Simulation summary

- orthorhombic SnPd: rVV10 mean atomic volume 20.6 Å^3/atom [observed: volume = 18.74 Å³/atom (diffraction)]